crystal	space group	case	experimental value	functional	V/N [A^3/atom]
Ca3Mg3Ge2O2	Fmm2	-	-	SG4	17.8
rock-salt InN	Fm3̄m	+1.5% uniaxial strain along [110]	unstrained InN (P63mc): volume = 15.39 Å³/atom (diffraction)	GFN1-xTB (tight binding)	14.4